First-principles data

[PET-OMAD-S (machine-learned potential)] VNbAs₂P₂ (Cm) (remark: without LO-TO splitting): ω_max(Γ) = 364 cm^-1
[r2SCAN] LiGaSSe (I212121) (remark: without LO-TO splitting): ω_max(Γ) = 361 cm^-1
[PBEsol] rutile SnO₂ (P4₂/mnm) (remark: without LO-TO splitting): ω_max(Γ) = 733 cm^-1; vs measured: highest zone-centre phonon 776 cm⁻¹ (rutile, B2g Raman)
[HSEsol] Zr₂S (P6₃/mmc), uniaxial [0001] strain of +1.5% (remark: without LO-TO splitting): ω_max(Γ) = 331 cm^-1
[PBEsol] NbMoN (P4/nmm), ε_biax = -1% in the (001) plane (remark: without LO-TO splitting): ω_max(Γ) = 583 cm^-1
[r2SCAN] Pb₄SSe₂Te (P4/mmm), ε_biax = +0.5% in the (001) plane (remark: without LO-TO splitting): ω_max(Γ) = 180 cm^-1
[PET-OMat-S (machine-learned potential)] PdPt2As2 (R-3m) (remark: without LO-TO splitting): ω_max(Γ) = 198 cm^-1
[r2SCAN] HfNb₂O₇ (Pa3̄) (remark: without LO-TO splitting): ω_max(Γ) = 998 cm^-1
[PBEsol] Sr₂In₂O₂Te₃ (C2/m) (remark: without LO-TO splitting): ω_max(Γ) = 498 cm^-1
[PET-OMat-S (machine-learned potential)] Mg₅Pt₃ (Cmmm) (remark: without LO-TO splitting): ω_max(Γ) = 374 cm^-1
[HSEsol] In4AlPAs4 (Imm2) (remark: without LO-TO splitting): ω_max(Γ) = 363 cm^-1
[PBEsol] Ba₂Pd₃Ga (Pmm2), lattice fixed to that of Ba₂Au₃Ga (remark: without LO-TO splitting): ω_max(Γ) = 171 cm^-1
[PET-OMat-S (machine-learned potential)] Ti2B (R-3m) (remark: without LO-TO splitting): ω_max(Γ) = 553 cm^-1
[SevenNet-l3i5 (machine-learned potential)] In₄AlP₄As (Imm2) (remark: without LO-TO splitting): ω_max(Γ) = 379 cm^-1
[r²SCAN+D3(BJ)] ClF (P21/c) (remark: without LO-TO splitting): ω_max(Γ) = 692 cm^-1
[r2SCAN] Y₃Zn₂CdIn₆ (C2/m) (remark: without LO-TO splitting): ω_max(Γ) = 189 cm^-1
[PBEsol] Ta₄Nb₄MnFe (Cmmm), uniaxial [010] strain of +1.6% (remark: without LO-TO splitting): ω_max(Γ) = 256 cm^-1
[PBEsol] SrCo₂In₂ (I4/mmm) (remark: without LO-TO splitting): ω_max(Γ) = 242 cm^-1
[MACE-MPA-0 (machine-learned potential)] Fe₂CoPt₂Ni (P4mm) (remark: without LO-TO splitting): ω_max(Γ) = 246 cm^-1
[PET-MAD-S 1.6 (machine-learned potential)] rock-salt ZnS (Fm-3m) (remark: without LO-TO splitting): ω_max(Γ) = 101 cm^-1; vs measured: ZnS (F-43m): highest zone-centre phonon 278 cm⁻¹ (at 16 K, by Raman scattering)
[PBEsol] Ti₃Ga₅ (Pmmm) (remark: without LO-TO splitting): ω_max(Γ) = 306 cm^-1
[HSE06] AgIn₂PSe₂ (I4̄m2), ε_biax = +0.5% in the (001) plane (remark: without LO-TO splitting): ω_max(Γ) = 316 cm^-1
[PBEsol] Cd₅S₂Se₂Te (R3m) (remark: without LO-TO splitting): ω_max(Γ) = 282 cm^-1
[r²SCAN+rVV10] TaMoSe₂Te₂ (P3m1) (remark: without LO-TO splitting): ω_max(Γ) = 314 cm^-1